{"formula": "BrN₃O₃Os", "sg": "P6₃mc", "xc": "HSE06+D3", "volume [Å³ per atom]": 20}
{"formula": "InNi₂Pd", "sg": "P4/mmm", "case": "+1% biaxial strain parallel to (001)", "xc": "DFT (PBEsol)", "volume [Å³ per atom]": 14}
{"formula": "BaO₈Zn₇", "sg": "P3m1", "xc": "MACE-MPA-0 (machine-learned potential)", "shear modulus (Hill average) [GPa]": 28.65, "Young's modulus (Hill average) [GPa]": 78.79, "elastic constant C11 [GPa]": 141.9, "elastic constant C12 [GPa]": 91.55, "elastic constant C13 [GPa]": 75.66, "elastic constant C33 [GPa]": 176.4}
{"formula": "HfSeTe₃V", "sg": "Pm", "xc": "rVV10", "formation energy [eV per atom]": -0.6}
{"formula": "Be₄CdSTe₆Zn₂", "sg": "Cm", "xc": "DFT (r2SCAN)", "formation energy [eV per atom]": -0.5}
{"formula": "GeSb₂Se₆Si", "sg": "R3", "xc": "BEEF-vdW", "calculated band gap [eV]": 0.7}
{"formula": "Cr₃Mo₃Si₂", "sg": "R-3", "case": "external pressure of 7.5 GPa", "xc": "DFT (r2SCAN)", "volume [Å³ per atom]": 13}
{"formula": "C₄H₆As₁₀", "sg": "P2₁/c", "case": "external pressure of 1 GPa", "xc": "DFT (r2SCAN)", "calculated smallest direct gap [eV]": 0.224}
{"formula": "ytterbium orthoniobate", "sg": "I4₁/amd", "xc": "hybrid DFT (HSE06)", "remark": "4f levels left out", "calculated smallest direct gap [eV]": 5.730, "shear modulus (Hill average) [GPa]": 34.57, "Young's modulus (Hill average) [GPa]": 96.17, "elastic constant C11 [GPa]": 253.5, "elastic constant C12 [GPa]": 87.76, "elastic constant C13 [GPa]": 91.35, "measured": "YbNbO4 (monoclinic fergusonite, C2/c): band gap = 4.9 eV (powder, UV-vis diffuse reflectance)"}
{"formula": "LaWO4", "sg": "Cmmm", "xc": "DFT (r2SCAN)", "bulk modulus [GPa]": 174}
{"formula": "ordered Sn₀.₆Si₀.₄", "sg": "Imma", "xc": "GFN1-xTB (tight binding)", "volume [Å³ per atom]": 28}
{"formula": "NiAs-type BaO", "sg": "P63/mmc", "case": "-1% biaxial strain in the (10-10) plane", "xc": "DFT (PBEsol)", "volume [Å³ per atom]": 20}
{"formula": "HgZnSeTe", "sg": "Pmn21", "xc": "Stillinger-Weber (force field)", "remark": "without LO-TO splitting", "highest zone-center phonon [cm⁻¹]": 316}
{"formula": "Ca4Hf3O10", "sg": "I4/mmm", "xc": "mBJ", "calculated band gap [eV]": 4.9}
{"formula": "stannite Cu2HgSnSe4", "sg": "I-42m", "case": "+1% biaxial strain in the (001) plane", "xc": "DFT (PBEsol)", "volume [Å³ per atom]": 24, "measured": "unstrained Cu2HgSnSe4 (I-42m): volume = 24.25 Å³/atom (diffraction)"}
{"formula": "Ni₁₂Si₇Zr₂", "sg": "P-3", "case": "-2.4% biaxial strain parallel to (11-20)", "xc": "PET-OMAD-S (machine-learned potential)", "energy relative to the unstrained cell [meV/atom]": 11.65, "mean in-plane stress, positive in tension [GPa]": -6.660}